DFT results

PBE gives α-cristobalite GeO2 in P41212 (-1% biaxial strain in the (001) plane) a calculated band gap of 3.14 eV. In the lab, unstrained GeO2 (rutile, P42/mnm) shows a band gap of 4.68 eV (10 K, optical absorption).
optB88-vdW gives rhombohedral ordered Sc0.5In0.5N in R-3m, rhombohedral an average volume per atom of 12.2 Å^3/atom.
PBE+U gives triclinic Li4CrMn3O8 in P-1, triclinic a lattice constant a of 5.756 Å, a lattice constant b of 5.838 Å and a unit-cell parameter c of 6.061 Å.
PBEsol gives orthorhombic ordered NiGe0.5Si0.5 in Pmm2, orthorhombic (+2% isotropic strain within the (001) plane) a lattice constant a of 3.224 Å, a lattice constant b of 3.277 Å, a unit-cell parameter c of 4.689 Å, a ρ_calc of 7.310 g/cm³, a mean nearest-neighbour distance of 2.314 Å and a shortest Ni–neighbor distance in the first coordination shell of 2.290 Å.